{"formula": "orthorhombic AgCuO", "sg": "Cmcm, no. 63", "xc": "SevenNet-0 (machine-learned potential)", "remark": "doubtful: it relaxed to a cell whose proportions differ from the given one's by over 8%", "mean atomic volume [Å³/atom]": 15}
{"formula": "monoclinic W2MoGe3Si3", "sg": "Cm, no. 8", "case": "+0.75% (001) biaxial strain", "xc": "SevenNet-l3i5 (machine-learned potential)", "mean atomic volume [Å³/atom]": 15}
{"formula": "tetragonal Pb3Sn2ZnS6", "sg": "P4mm, no. 99", "case": "under an applied pressure of 0.5 GPa", "xc": "PBEsol", "mean atomic volume [Å³/atom]": 24}
{"formula": "hexagonal ZrMoN2", "sg": "P-6m2, no. 187", "xc": "PBE", "mean atomic volume [Å³/atom]": 11}
{"formula": "cubic tantalum diselenide", "sg": "Pa-3, no. 205", "xc": "LDA", "mean atomic volume [Å³/atom]": 20, "experimental value": "TaSe2 (P63/mmc): volume 21.75 Å³/atom (diffraction)"}
{"formula": "trigonal InGa5As3P3", "sg": "P3m1, no. 156", "xc": "LDA", "mean atomic volume [Å³/atom]": 22}
{"formula": "triclinic Mn8CoNiO10", "sg": "P1, no. 1", "xc": "PBE+U", "mean atomic volume [Å³/atom]": 14}
{"formula": "NbMoPt6", "sg": "P-6m2", "case": "-2% uniaxial strain along [0001]", "xc": "optB88-vdW", "mean atomic volume [Å³/atom]": 16}
{"formula": "rhombohedral Au4InBi", "sg": "R3, no. 146", "xc": "r2SCAN", "mean atomic volume [Å³/atom]": 21}
{"formula": "W3MoSe8", "sg": "P-6m2", "case": "+0.5% biaxial strain in the (0001) plane", "xc": "GFN1-xTB (tight binding)", "mean atomic volume [Å³/atom]": 19}
{"formula": "MnPd6Ni5", "sg": "P4/mmm", "xc": "PBE", "mean atomic volume [Å³/atom]": 14}
{"formula": "monoclinic Cd4SeTe3", "sg": "Cm, no. 8", "case": "-1.2% (100) biaxial strain", "xc": "PET-OMat-S (machine-learned potential)", "mean atomic volume [Å³/atom]": 34}
{"formula": "NaNbS2", "sg": "P63/mmc", "xc": "PBEsol", "mean atomic volume [Å³/atom]": 17, "experimental value": "volume 17.81 Å³/atom (diffraction)"}
{"formula": "tetragonal Hf2TiSiO8", "sg": "I-4m2, no. 119", "case": "-1% (001) biaxial strain", "xc": "PET-OMat-S+D3(BJ) (machine-learned potential)", "mean atomic volume [Å³/atom]": 11}
{"formula": "rocksalt cadmium sulfide", "case": "+1.5% (001) biaxial strain", "xc": "MACE-MPA-0 (machine-learned potential)", "mean atomic volume [Å³/atom]": 21, "experimental value": "unstrained CdS (F-43m): volume 24.81 Å³/atom (diffraction)"}
{"formula": "orthorhombic Li2PtO2", "sg": "Immm, no. 71", "xc": "PBEsol", "mean atomic volume [Å³/atom]": 10}
{"formula": "trigonal vanadium diselenide", "sg": "P-3m1, no. 164", "xc": "LDA", "remark": "not the ground state", "mean atomic volume [Å³/atom]": 19}
{"formula": "trigonal AlInGa2O6", "sg": "P-3m1, no. 164", "case": "+1.5% (10-10) biaxial strain", "xc": "MACE-MPA-0 (machine-learned potential)", "mean atomic volume [Å³/atom]": 11}
{"formula": "orthorhombic HfVSe4", "sg": "Cmmm, no. 65", "case": "under uniaxial strain of +1% in the [100] direction", "xc": "PET-OMat-S (machine-learned potential)", "mean atomic volume [Å³/atom]": 24}
{"formula": "tetragonal In5PAs4", "sg": "I-4m2, no. 119", "xc": "vdW-DF", "mean atomic volume [Å³/atom]": 31}
{"formula": "monoclinic GaB2N3", "sg": "C2/m, no. 12", "xc": "rev-vdW-DF2", "mean atomic volume [Å³/atom]": 11}
{"formula": "antifluorite distrontium silicide", "xc": "r2SCAN", "mean atomic volume [Å³/atom]": 37, "experimental value": "Sr2Si (Pnma): volume 33.35 Å³/atom (diffraction)"}
{"formula": "stannite Cu2HgGeS4", "xc": "r2SCAN", "mean atomic volume [Å³/atom]": 20, "experimental value": "volume 19.84 Å³/atom (diffraction)"}
{"formula": "cubic LiEu4B3N6", "sg": "Im-3m, no. 229", "xc": "PBE+U", "mean atomic volume [Å³/atom]": 15, "experimental value": "volume 14.62 Å³/atom (diffraction)"}
{"formula": "tetragonal SrPbTi2O6", "sg": "P4mm, no. 99", "case": "under an applied pressure of 7.5 GPa", "xc": "SevenNet-l3i5 (machine-learned potential)", "mean atomic volume [Å³/atom]": 12}
{"formula": "orthorhombic Sc2Hf5ZrN2", "sg": "Amm2, no. 38", "case": "-2.25% (100) biaxial strain", "xc": "PET-OMat-S (machine-learned potential)", "mean atomic volume [Å³/atom]": 18}
{"formula": "LiBiHfZrO6", "sg": "I-4", "xc": "SevenNet-l3i5 (machine-learned potential)", "mean atomic volume [Å³/atom]": 13}
{"formula": "trigonal In2AsSb", "sg": "P3m1, no. 156", "xc": "MACE-MPA-0 (machine-learned potential)", "mean atomic volume [Å³/atom]": 33}
{"formula": "WMoO6", "sg": "I4/mmm", "case": "-0.75% biaxial strain in the (100) plane", "xc": "SevenNet-l3i5 (machine-learned potential)", "mean atomic volume [Å³/atom]": 14}
{"formula": "rhombohedral barium titanate", "xc": "WC", "mean atomic volume [Å³/atom]": 13, "experimental value": "volume 12.85 Å³/atom (diffraction)"}
{"formula": "PtNi", "sg": "R-3m", "xc": "EAM (force field)", "mean atomic volume [Å³/atom]": 13}
{"formula": "monoclinic ScGaAl2N4", "sg": "Pm, no. 6", "xc": "PBEsol", "mean atomic volume [Å³/atom]": 12}